DFT results

GGA-PBE run on YP (P63/mmc) finished: bulk modulus = 67 GPa
GGA-PBEsol run on monoclinic SnSi5C6 (Pm) finished: bulk modulus = 203 GPa
MACE-MPA-0 (machine-learned potential) run on tetragonal WGeSi (P4mm) finished: bulk modulus = 224 GPa
GGA-PBE run on MgSiO3 ilmenite finished: bulk modulus = 188 GPa [experiment: bulk modulus 212 GPa (ilmenite, Brillouin scattering)]